Computed values

geikielite (magnesium titanium trioxide) (R3̄, #148)
functional: optB86b-vdW
bulk modulus: 169 GPa
experimental value: bulk modulus 161 GPa (single crystal, high-pressure single-crystal X-ray diffraction)

rhombohedral bismuth iron oxide (R3c, #161)
functional: r2SCANh
bulk modulus: 107 GPa
experimental value: bulk modulus 100 GPa (powder, synchrotron XRD in a diamond anvil cell at room temperature)

Cu₂MnIn (Fm3̄m, #225)
functional: SCAN
volume: 14.5 Å³/atom
experimental value: volume 14.80 Å³/atom (diffraction)

terbium indate (P6₃cm, #185)
functional: B3LYP
lattice constant a: 6.372 Å
lattice constant c: 12.371 Å
experimental value: a = 6.309, c = 12.307 Å (273 K, diffraction)

rutile manganous fluoride
functional: HSE
volume: 13.2 Å³/atom
experimental value: volume 13.11 Å³/atom (diffraction)

skutterudite EuRu₄Sb₁₂
functional: PBE0
volume: 23.5 Å³/atom

uranium diarsenide (P4/nmm, #129)
functional: vdW-DF3-opt2
lattice constant a: 3.948 Å
lattice constant c: 8.026 Å
experimental value: a = 3.962, c = 8.132 Å (Cu2Sb type)

monazite cerous phosphate
functional: revTPSS
net magnetic moment: 0.17 μB/atom

Ba₃Gd₂P₄S₁₆ (Pbcn, #60)
functional: r²SCAN
formation energy: -1.38 eV/atom

BaSnS₂ (P2₁/c, #14), on the r2SCAN+rVV10 structure
functional: DD-r2SCANH with spin-orbit coupling
computed band gap: 2.74 eV
experimental value: band gap 2.4 eV (monoclinic)

La2MgTiO6 (P21/c)
functional: optB86b-vdW
computed band gap: 3.23 eV

rock-salt lanthanum monoselenide
functional: r2SCAN+rVV10
cohesive energy: 5.74 eV per atom
experimental value: cohesive energy 1062 kJ/mol (extrapolated to 0 K from high temperature, Knudsen effusion mass spectrometry)

pyrochlore yttrium dititanate
functional: B3LYP
computed least direct gap: 4.73 eV

huntite-type gadolinium ferroborate
functional: revPBE
spin moment of Gd: 6.83 μB
spin moment of Fe: 3.82 μB

AlB2-type titanium diboride (P6/mmm, #191)
functional: revPBE+D3
lattice constant a: 2.989 Å
lattice constant c: 3.157 Å
experimental value: a = 3.028 Å (hexagonal)

CaAl2Si2O7(OH)2·H2O (Cmcm)
functional: vdW-DF2
volume: 9.4 Å³/atom
experimental value: volume 8.89 Å³/atom (296 K, diffraction)